Calculated properties

| Crystal | Space group | System | measured | Functional | Computed band gap [eV] |
|---|---|---|---|---|---|
| W2VCN2(11-20) surface | P-6m2 | 5.7 Å thin film | - | HSE06 hybrid DFT | 0.00 |
| AgTeCl3F3 | Fmm2 | - | - | DFT (PBEsol) | 0.00 |
| rocksalt PuSb(001) surface | - | 12.3 Å thin film | - | r2SCAN meta-GGA | 0.00 |
| SnGe3 | Pmm2 | - | - | HSE12s | 0.00 |
| Zn3Mg2Se5 | I-4m2 | - | - | WC | 1.73 |
| PtSrO3(10-11) surface | R-3 | 9.2 Å thin film | - | HSE06 hybrid DFT | 1.31 |
| scheelite VLuO4(101) surface | - | 4.5 Å thin film | bulk VLuO4 (I41/amd): band gap = 3.87 eV (luminescence excitation spectra) | HSE06 hybrid DFT | 5.19 |
| ZrSe2Cl2 | C2/m | - | - | HSE06+D3 | 1.95 |
| In2Sb2Se3Te3 | P1 | - | - | TM | 0.00 |
| TaSn2S4Se2 | Cm | sheet, 1 layer | - | HSE06+D3(BJ) | 0.00 |
| AgScTe2O8(010) surface | Cmmm | 3.6 Å thin film | - | r2SCAN meta-GGA | 0.28 |
| orthorhombic CsO4I(001) surface | - | 7.2 Å thin film | - | HSE03+SOC | 4.70 |
| GaS | C2/m | - | GaS (β): band gap = 2.5 eV (indirect) | TPSSh | 2.64 |
| Ti2CAs(11-20) surface | R-3m | 6.3 Å thin film | - | HSE06 hybrid DFT | 0.00 |
| SnPtMg(10-10) surface | P-62m | 17.2 Å thin film | - | HSE06 hybrid DFT | 0.00 |
| LaCuAlSi2 | I-4m2 | (100) surface, 8.1 Å film | - | mBEEF | 0.00 |